NaFeO2 in P41212 / a study of an altermagnet's splitting in HSE06 (with r²SCAN+U's k-mesh correction) / mean altermagnetic spin-splitting energy calculated with the HSE06 hybrid functional 0.029 eV
NbMoO4 in I41md / r2SCAN / maximum on-site magnetic moment 0.50 Bohr magnetons / saturation magnetisation μ_0M_s 0.00 T / abs((N_↑ − N_↓)/(N_↑ + N_↓)) at E_F 0.0 % / energy change from FM to the most stable non-FM ordering -20 meV per magnetic atom
CeOCl in P4/nmm, tetragonal / r²SCAN+U / average volume per atom 19.1 A^3/atom; vs measured: volume = 19.08 Å³/atom (diffraction)
ThGdBaAs3 in P3m1, trigonal / r²SCAN+rVV10 / ΔH_f -1.60 eV per atom
Hf2CdN in P63/mmc / r2SCAN / ΔH_f -1.02 eV per atom
MnCaO2 in R-3m, rhombohedral / HSE06 / electronic band gap at the HSE06 level 3.91 eV
alpha-SnSe in Pnma / DD-RSH-CAM with spin-orbit coupling / calculated E_gap 0.71 eV; vs measured: band gap = 0.86 eV (orthorhombic Pnma layered, 300 K, earlier reports)
ArCsZnCl3 in P-1, triclinic / HSE06 / calculated E_gap 6.00 eV
Co3KTeO8 in R-3m, rhombohedral, non-spin-polarized / r²SCAN+U / ρ 4.23 g/cm³
TiHfF8 in C2/c, monoclinic / r²SCAN+rVV10 / shear elastic modulus 39 GPa / E 100 GPa
BiSeI in Pnma, orthorhombic / HSE06 / calculated E_g (direct) 2.13 eV; vs measured: BiSeI (Pnma): smallest direct gap = 1.39 eV (film, room-temperature photoluminescence peak)
Mn3Pb2Ge2O12 in R-3, rhombohedral / r²SCAN+rVV10 / ρ 5.85 g/cm³ / signed distance to the hull of all other phases (positive above) 58 meV per atom / cohesive energy of the solid 4.92 eV per atom
Ag2MnTeO6 in Imm2 / PBE / average volume per atom 13.0 A^3/atom
LiHSO4 in P1, triclinic / r²SCAN+rVV10 / magnetic moment 0.00 Bohr magnetons per atom
Fe2Ca2O5 in Pmc21, orthorhombic / r²SCAN+U+rVV10 / calculated E_gap 2.34 eV
SnIrHfLi in P4mm, tetragonal / r2SCAN / average volume per atom 18.4 A^3/atom
FeBa3S5 in P-6, hexagonal / r²SCAN+rVV10 / maximum on-site magnetic moment 3.65 Bohr magnetons / saturation magnetisation μ_0M_s 0.00 T
Y2RbAsS2 in P-3m1, trigonal / HSE06 / calculated E_gap 1.36 eV
Ni3Fe3Se8 in R-3m / r2SCAN / average volume per atom 19.3 A^3/atom
LiPrO2 in P4/mmm / r2SCAN (remark: 4f moments left out) / magnetic moment 0.00 Bohr magnetons per atom
Au4Rb5O8F in Pmmm, orthorhombic / r2SCAN / K_0 54 GPa
AlB2-type HfB2 / PBE / magnetic moment 0.00 Bohr magnetons per atom
Rh4SrSi4 in P42/nmc, tetragonal / r2SCAN / average volume per atom 15.9 A^3/atom
Be2LiRbAs2 in P-3m1, trigonal / r2SCAN / ρ 3.66 g/cm³ / signed distance to the hull of all other phases (positive above) 50 meV per atom / cohesive energy of the solid 3.13 eV per atom